Simulation summary

SevenNet-l3i5 (machine-learned potential) gives SrCaAsN in Cmcm a formation energy of -0.76 eV per atom.
r²SCAN+D3(BJ) gives Ta<sub>2</sub>PtS<sub>4</sub>Se<sub>2</sub> in C2/m, no. 12 a shortest distance from Ta to its first shell of neighbours of 2.475 Å and a longest distance from Ta to its first shell of neighbours of 2.619 Å.
r2SCAN predicts that CrV<sub>2</sub>WN<sub>4</sub> in Cmmm, no. 65 has a volume of 9.4 Å³ per atom.
r2SCAN gives TaVSi6C8 in Pm a lattice constant a of 5.389 Å, a lattice constant b of 3.115 Å, a lattice constant c of 10.63 Å, a density of 4.693 g/cm³, a mean distance to the nearest neighbour of 1.903 Å and a β of the conventional cell of 100.3 °.
HSE06 gives ferroelectric LiNbO3 in R3c a volume of 10.5 Å³ per atom. When LiNbO3 (R3c) is measured, the volume is 10.61 Å³/atom (293 K, diffraction).
r²SCAN+D3(BJ) predicts that Zr3PtS6Se2 in P3m1 has a volume of 22.7 Å³ per atom.
PBEsol+DMFT gives ZnCuIrCo in F-43m, no. 216 a largest lasting moment of a d shell in the paramagnet of 1.725 μB, a largest instantaneous moment of a d shell of 1.915 μB and a mass enhancement of the quasiparticles of 6.320.
GFN1-xTB (tight binding) gives Al<sub>7</sub>P<sub>5</sub>As<sub>2</sub> in I-4m2, no. 119 a volume of 21.5 Å³ per atom.
r2SCAN predicts that ZnMg3S4 in P-43m has a calculated band gap of 3.84 eV.
PBEsol predicts that VKCs<sub>2</sub>Br<sub>6</sub> in Fm-3m, no. 225 (non-spin-polarized) has a calculated band gap of 0.00 eV.
HSE06 predicts that ordered In<sub>0.4</sub>Ga<sub>0.6</sub>As<sub>0.8</sub>Sb<sub>0.2</sub> in R3m, no. 160 (constrained to the In<sub>2</sub>Ga<sub>3</sub>P<sub>4</sub>Sb lattice) has a calculated smallest direct gap of 0.497 eV.
PET-MAD-S 1.6 (machine-learned potential) gives ordered Pd<sub>4</sub>Te<sub>0.5</sub>Se<sub>0.5</sub> in C2, no. 5 a volume of 16.1 Å³ per atom.
PET-OMAD-S (machine-learned potential) gives Pb<sub>2</sub>ZnS<sub>2</sub>Se in C2, no. 5 a lowest optical phonon at the zone centre (negative if imaginary) of 44.43 cm⁻¹.
TASK predicts that SO<sub>3</sub> in P2<sub>1</sub>/c, no. 14 has a calculated smallest direct gap of 7.396 eV.
r2SCAN gives Sr3Ag4Si2 in C2/m (on the lattice of Sr3Zn4Si2) a calculated band gap of 0.00 eV.
GAM predicts that URuSn5 in P4/mmm, #123 has a net magnetic moment of 0.00 μB per atom.
r²SCAN+rVV10 predicts that ordered ZrSSe<sub>0.5</sub>Te<sub>0.5</sub> in Pm, no. 6 has a formation energy of -1.41 eV per atom.
PBEsol gives Cs2TiWN4 in I-4 a formation energy of -0.89 eV per atom.
PBEsol+DMFT gives Ni<sub>5</sub>Ge in C2/m, no. 12 ((100) in-plane biaxial strain of +2%) a largest lasting moment of a d shell in the paramagnet of 0.223 μB, a largest instantaneous moment of a d shell of 1.025 μB and a mass enhancement of the quasiparticles of 1.838.
r2SCAN predicts that LiIr<sub>4</sub>Ca<sub>2</sub>Si<sub>3</sub> in P-4m2, no. 115 has a volume of 16.5 Å³ per atom.
SevenNet-0 (machine-learned potential) predicts that CdNa<sub>4</sub>As<sub>2</sub> in R-3m, no. 166 ((0001) biaxial strain, ε<sub>∥</sub> = +2.4%, ε<sub>⊥</sub> = 0) has an energy relative to the unstrained cell of 3.774 meV/atom and a mean in-plane stress, positive in tension of 0.824 GPa.
r2SCAN gives ordered Zr<sub>0.5</sub>Ti<sub>1.5</sub>B in P1, no. 1 (P1-ordered, unlike-pair fraction 41%) a volume of 14.0 Å³ per atom.
r2SCAN gives Ti2Nb3Co5 in P4/mmm (on the lattice of Ti2Nb3Ru5) a density of states within about 0.2 eV of the Fermi level of 0.611 states/eV per atom, a spin polarisation near the Fermi level of 62.71 %, a shear modulus (Hill average) of 66.59 GPa, a Young's modulus (Hill average) of 170.3 GPa, an elastic constant C11 of 217.4 GPa and an elastic constant C12 of 74.71 GPa.
r2SCAN gives Co<sub>4</sub>PdPt<sub>3</sub> in P4mm, no. 99 (magnetic ordering: ferromagnetic) a net magnetic moment of 1.20 μB per atom.